DFT results

- Hg2SSe (P3m1): PBEsol+D3 volume 26.9 Å³/atom
- Ni3Co2Gd (Cmmm): r2SCAN (remark: not the ground state) density of states within about 0.4 eV of the Fermi level 0.778 states/eV per atom, spin polarisation near the Fermi level -59.25 %, largest spin moment on one atom 6.683 μB
- SrNa2GeS4 (I-42m): r2SCAN volume 24.1 Å³/atom; vs measured: SrNa2GeS4 (R3c): volume 23.15 Å³/atom (296 K, diffraction)
- bismuth oxysulphide (I4/mmm), (100) slab, 5.7 Å slab: PBEsol mean distance to the nearest neighbour 2.360 Å, distance between the film's outermost nuclei 4.144 Å, shortest distance between two atoms 2.106 Å